Computed values

wolframite-type indium vanadate in P2/c, monoclinic by PBEsol (remark: without LO-TO splitting) => highest zone-center phonon frequency 805 cm⁻¹ [experimental value: InVO4 (Cmcm): highest zone-centre phonon 918 cm⁻¹ (Raman)]